cubic Ba2BiTaO6
functional: r2SCANh
computed least direct gap: 3.66 eV
density: 7.98 g/cm³
energy above competing phases: 29 meV/atom
observed: Ba2BiTaO6 (R-3): band gap = 3.2 eV (film, 40 nm, optical absorption)